Calculated properties

- defect stannite zinc indium selenide: HSE06@PBE computed smallest direct gap 1.583 eV [lab value: ZnIn2Se4 (I-42m): band gap 1.82 eV (film, 293 K, optical absorption)]
- AlN [Fm-3m], (110) surface, 21.5 Å film: DFT-HSE06 computed smallest direct gap 2.491 eV [lab value: AlN (F-43m): smallest direct gap 5.93 eV (film, spectroscopic ellipsometry)]
- magnesium tin nitride (MgSnN2) [R3m], (11-20) surface, 6.8 Å film: DFT-PBEsol computed smallest direct gap 0.409 eV [lab value: bulk MgSnN2 (alloy, Fm-3m): band gap 2.3 eV]
- ordered Si0.5Ge0.5O2 [P21], (100) surface, 13.2 Å film: DFT-HSE06 computed smallest direct gap 2.710 eV